{"compound": "Nb2I7Cl", "space_group": "Cc", "method": "r²SCAN+D4", "energy relative to the most stable decomposition products [meV atom⁻¹]": 7}
{"compound": "K2HgSnTe4", "space_group": "I-42m", "method": "r²SCAN+rVV10", "heat of formation [eV/atom]": -0.69}
{"compound": "Ruddlesden-Popper Sr₄Fe₃O₁₀", "method": "r2SCAN meta-GGA", "density [g/cm³]": 5.53, "energy relative to the most stable decomposition products [meV atom⁻¹]": -3, "cohesive energy per atom [eV/atom]": 5.30, "DOS at the Fermi level [per eV per atom]": 0.11}
{"compound": "Mn₂Fe₃Co₈Si₃", "space_group": "Pm3̄m, No. 221", "method": "r2SCAN meta-GGA", "heat of formation [eV/atom]": -0.39}
{"compound": "Rb₂Zn₃S₄", "space_group": "Ibam, No. 72", "method": "DFT (PBE)", "heat of formation [eV/atom]": -0.97}
{"compound": "CrTe₂", "space_group": "Fd3̄m, No. 227", "measured": "CrTe2 (P-3m1): saturation moment per atom 0.5667 μB", "method": "r2SCAN meta-GGA", "max. atomic moment [μ_B]": 3.03, "saturation magnetisation μ_0M_s [T]": 0.38, "Fermi-level spin polarization magnitude [%]": 26, "energy by which FM order is favored over the best competing order [meV per magnetic atom]": 31}
{"compound": "ordered FeAs₀.₅P₀.₅", "space_group": "P2₁/m, No. 11", "method": "r2SCAN meta-GGA", "density [g/cm³]": 7.15, "energy relative to the most stable decomposition products [meV atom⁻¹]": 31, "cohesive energy per atom [eV/atom]": 4.15, "DOS at the Fermi level [per eV per atom]": 0.10}
{"compound": "NaTl₂ScF₆", "space_group": "Fm3̄m, No. 225", "method": "r2SCAN meta-GGA", "density [g/cm³]": 6.22, "energy relative to the most stable decomposition products [meV atom⁻¹]": -36, "cohesive energy per atom [eV/atom]": 4.57}
{"compound": "YNiMn₂O₆", "space_group": "Pc, No. 7", "method": "r²SCAN+U", "magnetic moment per atom [Bohr magnetons per atom]": 0.50}
{"compound": "Ni₅Pd₃", "space_group": "P4/mmm, No. 123", "method": "r2SCAN meta-GGA", "magnetic moment per atom [Bohr magnetons per atom]": 0.64}
{"compound": "ilmenite-type MgSnO₃", "space_group": "R3̄, No. 148", "method": "r2SCAN meta-GGA", "density [g/cm³]": 5.62, "energy relative to the most stable decomposition products [meV atom⁻¹]": 2, "cohesive energy per atom [eV/atom]": 5.01}
{"compound": "double perovskite Ca₂NiReO₆", "method": "r2SCAN meta-GGA", "density [g/cm³]": 6.17, "energy relative to the most stable decomposition products [meV atom⁻¹]": -15, "cohesive energy per atom [eV/atom]": 5.68, "DOS at the Fermi level [per eV per atom]": 0.13}
{"compound": "Ag6PdCl8", "space_group": "Fm-3m", "method": "r2SCAN meta-GGA", "computed minimum direct band gap [eV]": 0.92}
{"compound": "Ta₂VOs₃", "space_group": "P6₃/mmc, No. 194", "method": "r2SCAN meta-GGA", "magnetic moment per atom [Bohr magnetons per atom]": 0.00}
{"compound": "BaBeF₄", "space_group": "I4₁/a, No. 88", "method": "r2SCAN meta-GGA", "magnetic moment per atom [Bohr magnetons per atom]": 0.00}
{"compound": "ZrTiN₂Cl₂", "space_group": "P2₁/m, No. 11", "method": "r2SCAN meta-GGA", "electronic part of the relative permittivity at the r²SCAN level": 5.92}
{"compound": "CaPbF4", "space_group": "I41/amd", "method": "PBE0", "heat of formation [eV/atom]": -3.24}
{"compound": "CeCoNi4", "space_group": "Cmmm", "method": "r2SCAN meta-GGA", "max. atomic moment [μ_B]": 1.70, "saturation magnetisation μ_0M_s [T]": 0.32, "Fermi-level spin polarization magnitude [%]": 51}
{"compound": "LaPt₂Cu", "space_group": "P6₃/mmc, No. 194", "method": "a learned potential, which relaxed it where DFT didn't", "volume V from ML-potential-only geometry optimization [Å³/atom]": 19.60, "formation energy ΔEf predicted by a machine-learned interatomic potential (MLIP) for its own relaxed structure [eV/atom]": -0.690, "energy above the convex hull after relaxation with a machine-learned potential alone [meV atom⁻¹]": 129}
{"compound": "NaFeTcCl6", "space_group": "C2", "method": "r²SCAN+U", "heat of formation [eV/atom]": -1.26}
{"compound": "La2RhI2", "space_group": "R-3m", "method": "DFT (PBE)", "volume [Å³/atom]": 38.1}
{"compound": "NaHS", "space_group": "P2₁/m, No. 11", "measured": "NaHS (rhombohedral, R-3m): density 1.79 g/cm³", "method": "r2SCAN meta-GGA", "density [g/cm³]": 1.83, "energy relative to the most stable decomposition products [meV atom⁻¹]": -90, "cohesive energy per atom [eV/atom]": 2.93}
{"compound": "Gd₂Ru₆Zn₁₁", "space_group": "R3̄m, No. 166", "method": "r2SCAN meta-GGA", "max. atomic moment [μ_B]": 7.11, "saturation magnetisation μ_0M_s [T]": 0.44, "Fermi-level spin polarization magnitude [%]": 19}
{"compound": "CsPbZrF7", "space_group": "Cmcm", "method": "HSE06 hybrid DFT", "computed minimum direct band gap [eV]": 6.65}